Formula, Symmetry, System, Method, Remark, Result, observed
potassium orthostannate, P-1, -1% biaxial strain in the (001) plane, PBEsol, -, average volume per atom 19.7 Å3/atom, unstrained K4SnO4 (P-1): volume = 19.83 Å³/atom (diffraction)
YScTa2O8, P2, "+1.5% biaxial strain in the (010) plane, other dimensions held", PBEsol, -, "total energy per atom referenced to zero strain 6.433 meV atom⁻¹; average in-plane normal stress (+ tensile, − compressive) 5.865 GPa", -
CsCl-type rhodium aluminide, -, at 6 GPa, PBEsol, -, average DOS within approximately ±0.2 eV of the Fermi level 0.257 states/eV per atom; mean magnitude of the group velocity on the Fermi surface 5.875 10⁵ m/s, -
Ba3Mg2CdB3O9F3, R3, -, PBE, -, density 4.412 g/cm³; mean nearest-neighbor separation 1.770 Å; lattice parameter a 9.064 Å; lattice parameter c 12.80 Å; average of the 3 shortest interatomic distances from the Cd site 2.175 Å, -
Ta3W3C5, Cm, -, vdW-DF2, doubtful: it includes the strain energy of another functional's geometry, enthalpy of formation -0.19 eV/atom, -
MoN, P63/mmc, -, PBE, -, lattice parameter a 2.858 Å; lattice parameter c 11.39 Å; density 9.064 g/cm³; mean nearest-neighbor separation 2.164 Å; smallest first-neighbour distance of nitrogen 2.148 Å; longest N bond length in the first coordination shell 2.211 Å, MoN (hexagonal): density = 9.18 g/cm³ (theoretical (full) density)
Ag5FCl4, I4/mmm, -, GFN1-xTB (tight binding), without LO-TO splitting, highest phonon wavenumber at q = 0 (without LO–TO splitting) 266 cm^-1, -
Au3InSn4, P-3m1, -0.75% biaxial strain in the (11-20) plane, PBEsol, -, average volume per atom 24.0 Å3/atom, -
NbZrO4, P-4m2, -1% biaxial strain in the (110) plane, MACE-MPA-0 (machine-learned potential), -, average volume per atom 11.1 Å3/atom, -
MgSnO2, P4mm, -, HSE06@PBE, -, calculated minimum direct band gap 2.811 eV, -
HfMoN2, P-6m2, +3% shear strain between [11-20] and [1-100], PBEsol, -, mean nearest-neighbor separation 2.076 Å; smallest first-neighbour distance of hafnium 2.079 Å; longest Hf bond length in the first coordination shell 2.191 Å, -
ordered Zr0.5Ti0.5O2, I-4m2, -0.5% uniaxial strain along [110], SevenNet-l3i5 (machine-learned potential), -, average volume per atom 13.3 Å3/atom, -